Simulation summary

When O$_{12}$Pt$_{2}$Ru$_{3}$Zn (Cmm2, #35) is calculated with r²SCAN, the bulk modulus is 237 GPa.

We ran r²SCAN on AlCr$_{3}$O$_{6}$ (R$\bar{3}$, #148) and found that its bulk modulus is 218 GPa.

We ran r²SCAN on Nb$_{2}$O$_{5}$ (P6$_{4}$, #172) and found that its bulk modulus is 28 GPa.

We ran r²SCAN on HfHgTa$_{2}$ (P4/nmm, #129) and found that its bulk modulus is 134 GPa.

When LaAl3C3 (P63/mmc) is calculated with r²SCAN, the bulk modulus is 150 GPa.

When Ir$_{8}$Li$_{9}$Pt$_{2}$Te$_{20}$ (P$\bar{3}$m1, #164) is calculated with r2SCAN+rVV10, the bulk modulus is 58 GPa.

When Y2(CN2)3 (C2/m) is calculated with r²SCAN, the bulk modulus is 66 GPa.

When ordered MgTe$_{0.25}$Se$_{0.75}$ (R$\bar{3}$m, #166) is calculated with r²SCAN, the bulk modulus is 61 GPa.

We ran r2SCAN+rVV10 on Cl$_{5}$La$_{5}$O$_{12}$SrW$_{2}$ (P$\bar{1}$, #2) and found that its bulk modulus is 92 GPa.

We ran GGA-PBEsol on Al$_{2}$Ca$_{2}$CuSi$_{3}$ (P3m1, #156) and found that its bulk modulus is 64 GPa.

When LiTa4Os5 (C2/m) is calculated with r²SCAN, the bulk modulus is 283 GPa.

We ran r2SCAN+rVV10 on BaCdZnAs2 (Cmme) and found that its bulk modulus is 53 GPa.

When GeTh (P6$_{3}$/mmc, #194) is calculated with r²SCAN, the bulk modulus is 91 GPa.

Measurements on Sb2O3 (Pccn) find a bulk modulus of 27 GPa (powder, high-pressure X-ray diffraction). We ran r²SCAN on Sb2O3 (P21/c) and found that its bulk modulus is 17 GPa.

We ran r2SCAN+rVV10 on Cd$_{3}$Li$_{2}$P$_{4}$Sn (I$\bar{4}$2m, #121) and found that its bulk modulus is 63 GPa.

We ran r²SCAN on MnP$_{2}$Zn$_{2}$ (P$\bar{3}$m1, #164) and found that its bulk modulus is 82 GPa.

We ran r²SCAN on CScY (F$\bar{4}$3m, #216) and found that its bulk modulus is 71 GPa.

When CuTcO4 (I41/a) is calculated with r2SCAN+U, the bulk modulus is 33 GPa.

We ran r²SCAN on IrTi (Cmcm, #63) and found that its bulk modulus is 228 GPa.

In experiments on CaGeO3 (Pnma), the bulk modulus is 198 GPa (orthorhombic GdFeO3-type perovskite, ceramic, ultrasonic measurement). We ran r²SCAN on orthorhombic CaGeO$_{3}$ perovskite and found that its bulk modulus is 199 GPa.

We ran r²SCAN on BaCuSe$_{3}$Y (Pnma, #62) and found that its bulk modulus is 45 GPa.

We ran r²SCAN on In$_{2}$NNi$_{4}$Pd$_{2}$ (P4/mmm, #123) and found that its bulk modulus is 170 GPa.

When TcZn3In8Sn4Sb16 (P-4m2) is calculated with r2SCAN+rVV10, the bulk modulus is 48 GPa.

When Ag$_{5}$BiCs$_{12}$CuSe$_{4}$Te$_{20}$V$_{5}$ (F222, #22) is calculated with r2SCAN+rVV10, the bulk modulus is 16 GPa.

When Ni13Pd5In6N4 (P4/mmm) is calculated with r²SCAN, the bulk modulus is 182 GPa.

When B$_{8}$Hf$_{5}$Tl$_{2}$ (P$\bar{6}$m2, #187) is calculated with GGA-PBEsol, the bulk modulus is 175 GPa.

When CsLa$_{2}$O$_{12}$RbTh$_{2}$Ti$_{2}$ (P4mm, #99) is calculated with r²SCAN, the bulk modulus is 84 GPa.

When B$_{6}$Mg$_{2}$Rh (Pbam, #55) is calculated with r²SCAN, the bulk modulus is 193 GPa.

When LuO$_{3}$Si (P4$_{1}$2$_{1}$2, #92) is calculated with r²SCAN, the bulk modulus is 164 GPa.

We ran r²SCAN on HfO$_{8}$Ta$_{2}$Zn (C2/c, #15) and found that its bulk modulus is 172 GPa.

We ran r²SCAN on AlBaFO$_{4}$Sr$_{2}$ (I4/mcm, #140) and found that its bulk modulus is 100 GPa.

Measurements on CrSi2 (P6222) find a bulk modulus of 172 GPa (single crystal). We ran r²SCAN on C40 CrSi$_{2}$ and found that its bulk modulus is 216 GPa.